Calculated properties

tetragonal TlMnSe2 (I-4m2, #119) by DFT-r2SCAN -> computed bandgap 0.0 eV
cubic Ga2SiF6 (Fm-3m, #225) by G0W0 with spin-orbit coupling -> computed bandgap 7.4 eV
cubic Cs2AgYCl6 (Fm-3m, #225) by DFT-PBEsol -> computed bandgap 3.7 eV
hexagonal yttrium oxysulfide (P63/mmc, #194) by DFT-HSE06 -> computed bandgap 4.0 eV; vs measured: Y2O2S (P-3m1): band gap 4.8 eV